When Sc₈ZrN₆ [R3̄, no. 148] (at 1.5 GPa) is calculated with DFT-HSE06, the volume is 14.0 Å³ per atom.
When Ta₅Mn₄Ni [P4/mmm, no. 123] is calculated with DFT-HSE06, the volume is 14.2 Å³ per atom.
When BaCdO₂ [P4/mmm, no. 123] is calculated with OFR2, the volume is 17.1 Å³ per atom. As measured, BaCdO2 (Pnma) has a volume of 16.86 Å³/atom (diffraction).
We ran DFT-PBEsol on lead dioxide [I4₁/amd, no. 141] and found that its volume is 16.2 Å³ per atom. As measured, PbO2 (P42/mnm) has a volume of 13.88 Å³/atom (diffraction).
We ran DFT-PBEsol on Cd₃BeS₂Te₂ [Pm, no. 6] (-0.75% biaxial strain parallel to (001)) and found that its volume is 26.0 Å³ per atom.
We ran DFT-r2SCAN on Ir₄Au₅ [I4/mmm, no. 139] and found that its volume is 16.3 Å³ per atom.
We ran DFT-HSE06 on Zr₈V [I4/mmm, no. 139] (remark: not the ground state; doubtful) and found that its volume is 22.0 Å³ per atom.
We ran DFT-PBEsol on La₂Ir₃CuGa₄ [P4̄m2, no. 115] (-2% biaxial strain parallel to (110)) and found that its volume is 18.4 Å³ per atom.
We ran PET-MAD-S 1.6 (machine-learned potential) on CSi₄ [Imm2, no. 44] (+3% biaxial strain parallel to (001)) and found that its volume is 16.1 Å³ per atom.
When LiAgSn₂Te₂F₂ [P4̄m2, no. 115] is calculated with DFT-r2SCAN, the volume is 21.5 Å³ per atom.
We ran DFT-HSE06 on Ag₂Sb₂MnS₆ [C2/m, no. 12] and found that its volume is 21.3 Å³ per atom.
When KCl2 [Fm-3m] is calculated with r2SCAN+D3(BJ), the volume is 30.8 Å³ per atom.
When LiH₃NBr [P2₁, no. 4] is calculated with HSE06+D3, the volume is 13.2 Å³ per atom.
We ran DFT-r2SCAN on RaSrSTe [R3m, no. 160] and found that its volume is 36.9 Å³ per atom.
When Mn₄CuGaC₂ [P6̄m2, no. 187] is calculated with MACE-MPA-0 (machine-learned potential), the volume is 10.9 Å³ per atom.
When PdCo2Pt5Ni2 [P2/m] (+1% uniaxial strain along [100]) is calculated with DFT-HSE06, the volume is 14.3 Å³ per atom.
When SrLi2Se2 [I41/amd] is calculated with DFT-r2SCAN, the volume is 25.7 Å³ per atom.
When Ni₂Ag₂Cu₃Al₃ [Cm, no. 8] is calculated with EAM (force field), the volume is 15.1 Å³ per atom.
We ran DFT-r2SCAN on Ta₂SnO₆ [C2/c, no. 15] and found that its volume is 13.0 Å³ per atom. Experimentally, Ta2SnO6 (Cc) has a volume of 12.85 Å³/atom (diffraction).
We ran DFT-PBEsol on ZrO2 [P3121] and found that its volume is 25.1 Å³ per atom. In the lab, ZrO2 (P21/c) shows a volume of 11.72 Å³/atom (diffraction).
When MgAgAs-type TiPtGe (-1.2% biaxial strain parallel to (110)) is calculated with DFT-PBEsol, the volume is 17.0 Å³ per atom.
When Cu₃Sn₄ [P3̄m1, no. 164] is calculated with PET-OMat-S (machine-learned potential), the volume is 21.3 Å³ per atom.
We ran AM05 on Li₂CP₂ [I4/mmm, no. 139] and found that its volume is 24.0 Å³ per atom.
When ZrV₃Co₄Ge₄ [Pm, no. 6] is calculated with DFT-PBEsol, the volume is 13.1 Å³ per atom.
We ran PET-OMat-S+D3(BJ) (machine-learned potential) on CdAuF₅ [P1̄, no. 2] and found that its volume is 16.6 Å³ per atom.
We ran DFT-r2SCAN on ordered Zr₂ZnIn₀.₂₅Ga₀.₇₅ [Immm, no. 71] (-4.5% biaxial strain parallel to (010)) and found that its volume is 18.2 Å³ per atom.
When P₄Ta₂O₁₁ [P1̄, no. 2] is calculated with DFT-PBEsol, the volume is 15.2 Å³ per atom.
We ran SevenNet-l3i5 (machine-learned potential) on SrCaSe4 [P4/mmm] and found that its volume is 28.8 Å³ per atom.
When In₆GaBi [P4/mmm, no. 123] (+1.5% biaxial strain parallel to (100)) is calculated with DFT-r2SCAN, the volume is 26.6 Å³ per atom.
We ran PET-OMat-S (machine-learned potential) on InGaAs2 [Pmm2] and found that its volume is 21.7 Å³ per atom.
We ran DFT-r2SCAN on HfIrGa₅ [P4/mmm, no. 123] and found that its volume is 16.9 Å³ per atom.
When Sc₆Zn₆In₂Sn [C2/m, no. 12] is calculated with DFT-r2SCAN, the volume is 19.2 Å³ per atom.